{"formula": "ordered Ga0.4Sc0.6N", "sg": "#12", "xc": "DFT (PBEsol)", "formation energy [eV/atom]": -1.3}
{"formula": "InAl2Ga4P4Sb3", "sg": "Cm", "xc": "DFT (r2SCAN)", "formation energy [eV/atom]": -0.4}
{"formula": "sulfuric acid", "sg": "#15", "case": "at p = 1.5 GPa", "xc": "HSE06+D3(BJ)", "volume [Å³/atom]": 10, "measured": "H2SO4 (C2/c) at ambient pressure: volume 11.15 Å³/atom (diffraction)"}
{"formula": "PdAl2", "sg": "#225", "case": "(001) plane strained biaxially by +2.4%", "xc": "hybrid DFT (HSE06)", "density of states within about 0.2 eV of the Fermi level [states/eV per atom]": 0.335, "mean Fermi velocity [10⁵ m/s]": 12.16, "energy relative to the unstrained cell [meV/atom]": 8.958, "mean in-plane stress, positive in tension [GPa]": 3.466}